Simulation summary

| Crystal | Space group | Case | Method | Remark | Result | experimental value |
|---|---|---|---|---|---|---|
| YMn₃Nb₃Ge₆ | P6mm | -0.8% (0001) biaxial strain | optB86b-vdW | - | magnetic moment 0.44 μB per atom | - |
| ordered Sn₀.₂₅Si₀.₇₅C | P4̄3m | uniaxial strain ∥ [111]: -0.5% | PBEsol | without LO-TO splitting | highest Γ-point phonon frequency 785 cm⁻¹ | - |
| La₂IrIn₈ | P4/mmm | +3.6% (001) biaxial strain | SCAN | - | mean atomic volume 25.9 Å³ per atom | unstrained La2IrIn8 (P4/mmm): volume 24.79 Å³/atom (293 K, diffraction) |
| PdNiSn2 | P-3m1 | - | revTPSS | - | electronic DOS in a window of about ±0.2 eV centered on the Fermi energy 0.517 states/eV per atom; ⟨vF⟩ 7.226 10⁵ m/s | - |